{"formula": "HfMo2VC4", "sg": "I4/mmm", "xc": "HSE06", "calculated VBM–CBM gap [eV]": 0.00}
{"formula": "Na₂AuCoO₄", "sg": "#8", "case": "under biaxial strain of -0.75% in the (100) plane", "xc": "HSE12s", "calculated VBM–CBM gap [eV]": 4.02}
{"formula": "GeSe2", "sg": "Pa-3", "xc": "LDA", "calculated VBM–CBM gap [eV]": 0.00, "lab value": "GeSe2 (amorphous, glass): optical gap 2.24 eV (approximate)"}
{"formula": "Te2P2S", "sg": "R-3m", "xc": "r2SCAN+D3(BJ)", "calculated VBM–CBM gap [eV]": 0.47}
{"formula": "HPbSeCl", "sg": "#12", "case": "under biaxial strain of -1.5% in the (001) plane", "xc": "r2SCAN", "calculated VBM–CBM gap [eV]": 2.08}
{"formula": "Mg₂In₂S₂Se₃", "sg": "#164", "xc": "HSE06+D3", "calculated VBM–CBM gap [eV]": 1.64}
{"formula": "TaW₂Ru", "sg": "#216", "xc": "optB88-vdW", "calculated VBM–CBM gap [eV]": 0.00}
{"formula": "IrSnSe₄", "sg": "#12", "xc": "HSE06+D3(BJ)", "calculated VBM–CBM gap [eV]": 0.00}
{"formula": "BeMg₃SeTe₃", "sg": "#156", "xc": "GLLB-SC", "calculated VBM–CBM gap [eV]": 3.55}
{"formula": "CsAgTe", "sg": "#187", "xc": "HSE06", "calculated VBM–CBM gap [eV]": 1.31}
{"formula": "LuScSe₂BrCl", "sg": "#25", "case": "with the lattice vectors of LuScS₂BrCl", "xc": "HSE06+D3", "calculated VBM–CBM gap [eV]": 2.45}
{"formula": "ordered Ga₀.₅Al₀.₅N", "sg": "#156", "xc": "LDA", "calculated VBM–CBM gap [eV]": 3.02}
{"formula": "Cs₂HgGeSe₄", "sg": "#121", "xc": "r2SCAN+rVV10+SOC", "calculated VBM–CBM gap [eV]": 1.75}
{"formula": "HgZn₃Se₃Te", "sg": "#160", "xc": "M11-L", "calculated VBM–CBM gap [eV]": 1.16}
{"formula": "MnSnF₆", "sg": "#2", "xc": "PBEsol+DMFT", "calculated VBM–CBM gap [eV]": 4.02}
{"formula": "ordered Al₀.₂₅In₀.₇₅N", "sg": "#215", "xc": "revM06", "calculated VBM–CBM gap [eV]": 3.23}
{"formula": "TiV₂Ga₄", "sg": "#139", "xc": "HSE06", "calculated VBM–CBM gap [eV]": 0.00}
{"formula": "CoPt₃Si₈", "sg": "#65", "xc": "optB86b-vdW", "calculated VBM–CBM gap [eV]": 0.00}
{"formula": "AgNCO", "sg": "#63", "case": "biaxially strained by +1.6% in the (010) plane, cell otherwise fixed", "xc": "LDA", "remark": "doubtful: it relaxed to a cell whose proportions differ from the given one's by over 8%", "calculated VBM–CBM gap [eV]": 1.92, "lab value": "unstrained AgNCO (Cmcm): optical gap 4.0 eV (optical)"}
{"formula": "BaSrBiF", "sg": "#129", "case": "with the lattice vectors of BaCaBiF", "xc": "r2SCAN", "calculated VBM–CBM gap [eV]": 0.96}
{"formula": "CuSi", "sg": "#71", "case": "pressurized to 10 GPa", "xc": "HSE06", "calculated VBM–CBM gap [eV]": 0.00}
{"formula": "CdZn5Te6", "sg": "P3m1", "xc": "HSE06", "calculated VBM–CBM gap [eV]": 1.91}
{"formula": "CuPtB2", "sg": "I-4m2", "case": "at 4.5 GPa", "xc": "HISS+SOC", "calculated VBM–CBM gap [eV]": 0.00}
{"formula": "WNi2Au", "sg": "P4/mmm", "case": "on the lattice of WNi2Cu", "xc": "HSE12+SOC", "calculated VBM–CBM gap [eV]": 0.00}